{"formula": "NiCu", "sg": "P4/nmm", "xc": "PET-OMat-S (machine-learned potential)", "E_f [eV per atom]": 0.01}
{"formula": "InAl2N3", "sg": "P63mc", "case": "neutral Al-site vacancy (site 1 of 2), pure-element reservoirs, 36-atom supercell", "xc": "DFT (PBE)", "remark": "doubtful: it includes the strain energy of another functional's geometry", "defect formation energy [eV]": 8.32}
{"formula": "In2GaAlN4", "sg": "Pm", "xc": "GFN1-xTB (tight binding)", "cell volume per atom [Å3/atom]": 14.7}
{"formula": "ordered Sn0.5Ge0.5Se", "sg": "P21/m", "case": "two-dimensional (2D) nanosheet, number of layers: 1", "xc": "SCAN", "VBM depth below vacuum [eV]": 4.91}
{"formula": "GeSi2O6", "sg": "C2", "case": "Ga-on-Si substitution, 25% Ga-doped", "xc": "SCAN", "computed widest band gap in the vicinity of the Fermi level [eV]": 4.712, "computed E_gap (HOMO-LUMO) [eV]": 0.092}
{"formula": "Mn2IrAu", "sg": "P4/mmm", "case": "(110) surface, 4.0 Å film", "xc": "DFT (PBE)", "remark": "not the ground state", "work function φ [eV]": 4.39}
{"formula": "Cd4S3Te", "sg": "R-3m", "case": "(11-20) surface, 3.9 Å film", "xc": "DFT (r2SCAN)", "⟨dNN⟩ [Å]": 2.522, "extent of the slab's atomic coordinates along the surface normal [Å]": 3.015, "shortest interatomic distance [Å]": 2.467}
{"formula": "4H hexagonal Ag", "case": "(0001) slab, film thickness 16.3 Å", "xc": "DFT (PBEsol)", "remark": "doubtful: the k-mesh, or the interpolation on it, may be too coarse", "work function φ [eV]": 4.67, "measured": "Ag (Fm-3m): work function = 4.7 eV (mean of literature values)"}
{"formula": "NbMoSe4", "sg": "Pmma", "case": "two-dimensional (2D) nanosheet, thickness of 3 layers", "xc": "PBE+rVV10L", "work function φ [eV]": 5.59}
{"formula": "ordered Sn0.125Ge0.875", "sg": "P3m1", "case": "Bi-on-Sn substitution, site fraction 1/4", "xc": "DFT (PBE)", "remark": "doubtful: it includes the strain energy of another functional's geometry", "ΔE_sub [eV]": 0.76}
{"formula": "W2MoSi6", "sg": "C2/m", "case": "(100) surface, 3.9 Å film", "xc": "PET-MAD-S 1.6 (machine-learned potential)", "E_surf [J/m2]": 2.08}
{"formula": "wurtzite AlP", "sg": "P63mc", "case": "(11-20) surface, 7.8 Å film", "xc": "hybrid DFT (HSE06)", "electron affinity (EA) [eV]": 3.68}
{"formula": "TiS3", "case": "neutral S-site vacancy (4-fold site) in a sheet, supercell of 32 atoms", "xc": "hybrid DFT (HSE06)", "computed widest band gap in the vicinity of the Fermi level [eV]": 0.862, "computed E_gap (HOMO-LUMO) [eV]": 0.452, "total spin moment ms of the cell [μ_B]": 2, "largest single-site spin moment (m_max) [μ_B]": 0.393}
{"formula": "Pd3Sb2Se2", "sg": "C2/m", "xc": "PET-OMAD-S (machine-learned potential)", "Debye temperature derived from elastic moduli [K]": 168.5}
{"formula": "3R-WS2", "case": "two-dimensional (2D) nanosheet, thickness of 3 layers", "xc": "PBE+D3(BJ)", "reciprocal of the direction-averaged inverse hole effective mass [m_e]": 0.688}
{"formula": "AlBiFe2O6", "sg": "R3", "case": "Sn-on-Bi substitution, site fraction 1/4", "xc": "DFT (PBEsol)", "lattice constant a [Å]": 5.178, "cell parameter along the c axis [Å]": 13.80, "mean distance between the dopant and its 6 nearest neighbours [Å]": 2.128, "relative change in volume per atom [%]": -1.184}
{"formula": "TaSTe", "sg": "R3m", "case": "two-dimensional (2D) nanosheet, number of layers: 1", "xc": "PBE+D3(BJ)", "energy of cleavage [J/m2]": 0.63}
{"formula": "tetragonal ZrO2", "xc": "DFT (r2SCAN)", "electron band mass [m_e]": 0.83}
{"formula": "PbGeC2", "sg": "P3m1", "case": "neutral Ge vacancy (site 2 of 2), 32-atom cell, from the pure elements", "xc": "DFT (PBEsol)", "defect formation energy [eV]": 5.87}
{"formula": "TiPdSi2", "sg": "P21/m", "xc": "DFT (PBEsol)", "electronic density of states near the Fermi level (within about 0.2 eV) [states/eV per atom]": 0.333}
{"formula": "Na2HgO2", "sg": "I4/mmm", "case": "(110) slab, film thickness 9.8 Å", "xc": "HSE06@PBE", "computed energy band gap [eV]": 3.34}
{"formula": "ordered In0.5Ga0.5Se", "sg": "P-3m1", "case": "two-dimensional (2D) nanosheet, thickness of 2 layers", "xc": "PBE+D3(BJ)", "VBM depth below vacuum [eV]": 5.48}
{"formula": "GeSiN2O", "sg": "Cm", "xc": "DFT (r2SCAN)", "computed widest band gap in the vicinity of the Fermi level [eV]": 4.170, "computed E_gap (HOMO-LUMO) [eV]": 4.170}
{"formula": "ZrCuSiAs", "sg": "P4/nmm", "xc": "DFT (PBEsol)", "lattice constant a [Å]": 3.640, "cell parameter along the c axis [Å]": 9.514, "measured": "a = 3.674, c = 9.571 Å"}
{"formula": "In2Te3", "sg": "R-3m", "xc": "DFT (LDA)", "remark": "doubtful: it includes the strain energy of another functional's geometry", "E_f [eV per atom]": -0.24, "measured": "In2Te3 (F-43m): formation enthalpy = -47 kcal/mol (298 K)"}
{"formula": "β-Ga2O3", "xc": "r2SCAN+D3(BJ)", "computed widest band gap in the vicinity of the Fermi level [eV]": 2.942, "computed E_gap (HOMO-LUMO) [eV]": 2.942, "measured": "band gap = 4.6 eV (β)"}
{"formula": "InGa3P2Sb2", "sg": "Cm", "xc": "DFT (PBEsol)", "average bond length from P to its 4 closest atoms [Å]": 2.455}
{"formula": "ordered Ga0.2Al0.8As", "sg": "Imm2", "xc": "DFT (LDA)", "computed lowest direct band-gap energy E_dir [eV]": 1.393}
{"formula": "InGa2AlO6", "sg": "Cm", "case": "neutral O vacancy (next to 2 Al, 1 Ga and 1 In), 30-atom cell, from the pure elements", "xc": "MACE-MPA-0 (machine-learned potential)", "defect formation energy [eV]": 4.81}
{"formula": "diamond cubic Si", "sg": "Fd-3m", "case": "P substituting for Si, 6.25% P", "xc": "DFT (PBEsol)", "lattice constant a [Å]": 5.409, "mean distance between the dopant and its 4 nearest neighbours [Å]": 2.356, "relative change in volume per atom [%]": -1.434}
{"formula": "ZrNb2", "sg": "Fmmm", "case": "(010) slab, film thickness 9.9 Å", "xc": "DFT (PBEsol)", "remark": "doubtful: it includes the strain energy of another functional's geometry", "E_surf [J/m2]": 1.91}
{"formula": "ordered Cd0.25Zn0.75O", "sg": "P3m1", "xc": "hybrid DFT (HSE06)", "computed widest band gap in the vicinity of the Fermi level [eV]": 1.534, "computed E_gap (HOMO-LUMO) [eV]": 1.534, "measured": "Cd0.25Zn0.75O (alloy, P63mc): band gap = 2.46 eV (film, near-band-edge luminescence)"}